Computed values

ZrNbCB [P4/mmm]
functional: PBEsol
remark: without LO-TO splitting
highest zone-center phonon frequency: 619 cm-1

Rh2NiAl [P4/mmm]
functional: HSEsol
density of states within about 0.2 eV of the Fermi level: 0.514 states/eV per atom
mean Fermi velocity: 4.469 10⁵ m/s

Y6Pd2LiZn3 [I4mm]
functional: r2SCAN
formation energy: -0.51 eV/atom

Ag2AlGaS3Te [P1]
functional: PBEsol
remark: doubtful
mean electronic relative permittivity: 7.791
long-wavelength refractive index (mean over directions): 2.791

MnCo2Pt [P4/mmm]
functional: r2SCAN
density of states within about 0.2 eV of the Fermi level: 0.567 states/eV per atom
mean Fermi velocity: 4.802 10⁵ m/s
spin polarisation near the Fermi level: -48.35 %
largest spin moment on one atom: 3.843 μB

Pb5C4Ge [I-4m2], +0.5% biaxial strain in the (001) plane
functional: r2SCAN
strain normal to the (001) plane: -0.485 %

HfZrO4 [P-4m2], shear strain of +4.5% between the [001] and [110] directions
functional: SCAN0
computed band gap: 7.12 eV

WMo [Cmmm]
functional: PBEsol
electron-phonon coupling constant λ: 0.344
electrons' mean free path at 300 K: 15.03 nm

CaIn2Se4 [I422]
functional: PBEsol
volume: 26.7 Å³/atom

SbF3 [Ama2], at 2 GPa
functional: evGW0@r2SCAN
remark: doubtful: the step to a band edge, which was taken from another method's bands, may not hold here
computed band gap: 7.26 eV
measured: SbF3 (Ama2) at ambient pressure: optical gap = 4.3 eV (UV-vis-NIR absorption edge)

TcPd2PtO6 [Cmmm]
functional: OFR2
formation energy: -0.71 eV/atom

TlCuSe [P4/nmm]
functional: LDA
volume: 20.6 Å³/atom